First-principles data

compound  symmetry  case  functional  remark  result  experiment
Co2AsI  -  two-dimensional (2D) nanosheet, same cell size and shape as Fe2AsI  LDA  -  density of states within about 0.2 eV of the Fermi level 1.064 states/eV per atom  -
Fe2PCl  P3m1  on the lattice of Co2PCl  PBE  -  net moment 1.01 μB per atom  -
aluminium nitride (AlN)  P63/mmc  -  rev-vdW-DF2  without LO-TO splitting  top optical phonon 864 cm⁻¹  AlN (F-43m): highest zone-centre phonon 646 cm⁻¹ (film, infrared spectroscopic ellipsometry)
CdZnSe2  R3m  -  PET-OMat-S (machine-learned potential)  -  volume 26.7 Å³ per atom  -
TiReS3Se  P3m1  -  PBE+D3(BJ)  -  density 6.197 g/cm³; mean distance to the nearest neighbour 2.425 Å; lattice constant a 3.289 Å; lattice constant c 23.41 Å; mean distance from the Ti site to its 6 nearest neighbours 2.447 Å  -
Zr3TiSi4  Pm  -  LDA  -  density of states within about 0.2 eV of the Fermi level 0.297 states/eV per atom  -
spinel cadmium gallium oxide  -  -  PBE  -  density 6.291 g/cm³; mean distance to the nearest neighbour 2.057 Å; lattice constant a 8.737 Å; mean distance from the Cd site to its 4 nearest neighbours 2.163 Å  density 6.62 g/cm³ (spinel, X-ray density), a = 8.59 Å (powder, diffraction)
LiCuBi2S6  R3  +1.2% isotropic strain within the (0001) plane  PBE  -  density of states within about 0.2 eV of the Fermi level 0.826 states/eV per atom; energy relative to the unstrained cell 1.320 meV/atom; mean in-plane stress, positive in tension 0.710 GPa  -
AlSb  F-43m  -  SevenNet-l3i5 (machine-learned potential)  -  volume 30.3 Å³ per atom  volume 28.86 Å³/atom (diffraction)
Au3In2  C2/m  -  PBEsol  without LO-TO splitting  top optical phonon 172 cm⁻¹  -
tungsten(IV) selenide (WSe2)  P63/mmc  same cell size and shape as WS2  rVV10  -  bulk modulus 114 GPa  unstrained WSe2 (P63/mmc): bulk modulus 72 GPa
BiSe  P63/mmc  -  r2SCAN+D3(BJ)  -  density of states within about 0.2 eV of the Fermi level 0.500 states/eV per atom; mean Fermi velocity 8.320 10⁵ m/s  -
hexagonal tungsten silicide  -  -  PBE  -  shear modulus (Hill average) 147.7 GPa; Young's modulus (Hill average) 362.2 GPa; elastic constant C11 423.1 GPa; elastic constant C12 78.69 GPa; elastic constant C13 142.6 GPa; elastic constant C33 412.1 GPa  WSi2 (I4/mmm): shear modulus 204 GPa; WSi2 (tetragonal, I4/mmm): Young's modulus 438 GPa
Cu2InAlS4  P-3m1  -  PBEsol  -  lowest optical phonon at the zone centre (negative if imaginary) 17.63 cm⁻¹  -
PtPd2Cd  C2/m  -  PBEsol  without LO-TO splitting  top optical phonon 215 cm⁻¹  -
ordered CuIn0.75Ga0.25O2  P2/m  -  PBEsol  -  computed band gap 0.38 eV  -